1. rhombohedral Cs₄CaCl₆ (space group R3̄c): r2SCAN+rVV10 incompressibility 17 GPa
2. tetragonal Fe₈Ga (1 0 1) surface (space group I4/mmm): r²SCAN vacuum work function 4.0 eV
3. tetragonal CuAl₃P₂Se₂ (space group P4̄m2): HSE06 with spin-orbit coupling where it matters, at 300 K density of states effective mass of holes calculated with the HSE06 hybrid functional 1.30 m_e
4. Cu3Al2 (space group R-3m), (01-15) surface: r²SCAN surface energy σ 1.2 J/m^2
5. tetragonal MgPd₆Sn (space group P4/mmm): r2SCAN+rVV10 incompressibility 163 GPa
6. orthorhombic Cu₂MoO₄ (space group Fddd), interstitial H: the study of a defect (r2SCAN, against HSE06's band edges) formation energy of the defect with the Fermi level at mid-gap, under growth conditions that favour it 1.42 eV
7. cubic Zr₄Zn₂N (space group Fd3̄m): r²SCAN E_f -0.8 eV atom⁻¹
8. ScHf3N4 (space group Pm-3m), interstitial B: r²SCAN (remark: with one N atom pushed out of its site, sensitive to the k-mesh) binding energy of a single interstitial B atom -3.48 eV
9. monoclinic LaB₃O₆ (space group C2/c): r²SCAN crystallographic density D_x 4.21 g/cm3, decomposition energy (negative if stable) 5 meV per atom, cohesive energy 6.90 eV atom⁻¹ [expt.: density = 4.18 g/cm³ (monoclinic, single crystal)]
10. triclinic NiV₂Te₂O₁₀ (space group P1̄): r2SCAN+U crystallographic density D_x 5.35 g/cm3, decomposition energy (negative if stable) -9 meV per atom
11. ScNi4Sn (space group F-43m): r²SCAN incompressibility 167 GPa
12. rhombohedral Li₂Cu₃Zn (101̄1) surface (space group R3̄m): r²SCAN surface energy σ 1.1 J/m^2
13. Cu2ZnIn2S5 (space group C2221), neutral Zn vacancy: r²SCAN vacancy-induced change in total magnetic moment 0.00 μ_B
14. rhombohedral AlSiTe (space group R3̄m): r²SCAN hole effective mass in the heaviest direction 1.47 m_e, separation ΔE between the top valence band and the next lower band at the hole band edge 0.84 eV, minimum energy spacing between the highest and second-highest valence bands near the band edge 0.74 eV, depth of the highest opposite-spin valence state below the valence band maximum 0.00 eV
15. orthorhombic ZnInAlO₄ (space group Cmcm), Ru incorporated on the Zn sublattice: the study of a defect in HSE06 (in r2SCAN's lattice) E_C − E_D (HSE06) 1.28 eV, HSE06 energy separation between the deepest defect level and the nearest band edge 1.65 eV
16. monoclinic CuGa₅Se₈ (space group C2): r²SCAN E_f -0.7 eV atom⁻¹
17. monoclinic VSiO₃ (space group C2/c), neutral vacant O site, O-rich chemical potentials: r²SCAN defect formation energy 5.6 eV
18. triclinic Na₄MnO₄ (0 1 1) surface (space group P1̄): r²SCAN r²SCAN adsorption energy E_ads of molecularly adsorbed H₂ -0.13 eV
19. monoclinic Ga₂Al₃O₈ (space group C2/m): GGA-PBEsol shear modulus 79 GPa, elastic modulus (E) 207 GPa
20. CsCdAuS2 (space group Cmme): r²SCAN volume 29 A^3/atom [expt.: volume = 27.93 Å³/atom (diffraction)]
21. Ag2Mo2O7 (space group P-1), (010) surface: r²SCAN surface energy σ 0.2 J/m^2
22. tetragonal YCuOSe (space group P4/nmm): HSE computed band-gap energy 2.4 eV [expt.: optical gap = 2.58 eV (tetragonal, powder, direct, diffuse reflection)]
23. rhombohedral Tl₂TiTeO₆ (space group R3): r2SCAN+rVV10 crystallographic density D_x 6.81 g/cm3, decomposition energy (negative if stable) -12 meV per atom, cohesive energy 4.68 eV atom⁻¹
24. orthorhombic Ga₂GeO₅ (space group Cmcm), temperature: 300, carriers: electrons, doping: 19: r²SCAN second-best-axis μ_n at 300 K computed with AMSET 138 cm2/V·s, relative contribution of polar optical phonons to electron scattering in the pure crystal at 300 K 96 %, polar optical phonon scattering rate of electrons in the pure crystal at 300 K 42.3 per ps, μ_n from AMSET at 300 K and 10¹⁹ electrons/cm³ 129 cm2/V·s, σ (AMSET, n_e = 10¹⁹ cm⁻³, T = 300 K) 207 S/cm, (S²σ)_max along the best-performing axis (n-type, T = 300 K, AMSET) 3.0 μW/(cm K²)